Crystal & Symmetry & System & Functional & Volume [Å³/atom] & expt. \\
\hline
B-Ta2O5 & C2/c & at 9 GPa & PBEsol & 11.2 & Ta2O5 (Pmmm) at ambient pressure: volume 12.73 Å³/atom (diffraction) \\
RaSr$_2$S$_3$ & P-3m1 & - & HSE06 & 30.1 & - \\
In$_3$AlP$_4$ & P-4m2 & - & r2SCAN & 24.3 & - \\
Co$_2$RhAl$_3$ & Cmmm & - & HSE06 & 11.8 & - \\
InGeI$_2$Br & Cm & - & PET-MAD-S 1.6 (machine-learned potential) & 37.0 & - \\
InAl$_3$N$_3$As & P3m1 & - & PBEsol & 14.2 & - \\
Cs$_4$SnPbSb$_4$ & I222 & - & rev-vdW-DF2 & 47.5 & - \\
KYSTe & R3m & - & vdW-DF-cx & 29.6 & - \\
B31 nickel monosilicide & - & uniaxially strained by +2% along [100] & SevenNet-l3i5 (machine-learned potential) & 12.2 & unstrained NiSi (Pnma): volume 12.15 Å³/atom (diffraction) \\
Li$_3$AuCl$_4$ & R3m & - & PET-OMat-S (machine-learned potential) & 22.3 & - \\
LiLaScCd & F-43m & - & PET-OMat-S (machine-learned potential) & 26.1 & - \\
Hf$_2$ZrS$_3$Se$_3$ & P3m1 & at 2 GPa & LDA & 21.0 & - \\
Hf$_2$NiGa & P4/mmm & - & MACE-MPA-0 (machine-learned potential) & 17.2 & - \\
Hf$_6$PtAl$_2$ & P-62m & - & r2SCAN & 20.1 & - \\
Mn$_2$FeCoAl$_8$ & I4/mmm & - & PBEsol & 12.8 & - \\
NaSbSe2 & R-3m & - & PBEsol & 25.3 & - \\
NbCr2C2 & R-3m & - & r2SCAN & 10.5 & - \\
BaCaCu2Zn2 & P-3m1 & - & PET-MAD-S 1.6 (machine-learned potential) & 23.2 & - \\
PtSnSeS$_2$ & C2/m & (010) in-plane biaxial strain of -2.25% & r2SCAN+rVV10 & 23.6 & - \\
Na$_2$BeGeSe$_3$S & P1 & - & PET-MAD-S 1.6 (machine-learned potential) & 23.2 & - \\
CuAuSn & I4/mmm & uniaxially strained by +4.5% along [110] & r2SCAN+SOC & 18.3 & - \\
Rb3In2I5 & C2/m & - & HSE06 & 48.4 & - \\
CdZn4S4Te & R3m & - & HSE06 & 22.8 & - \\
C54 titanium digermanide & Fddd & (100) in-plane biaxial strain of +1% & LDA & 15.5 & unstrained TiGe2 (Fddd): volume 15.97 Å³/atom (diffraction) \\